Simulation summary

With MACE-MPA-0 (machine-learned potential), we obtain for PbTe [P63/mmc, #194] a volume per atom of 44.5 A^3/atom. Experiment gives PbTe (Fm-3m) a volume of 33.61 Å³/atom (298 K, diffraction). With PBEsol, we obtain for TiCdO2Te [P4/mmm, #123] a formation enthalpy of -1.46 eV per atom.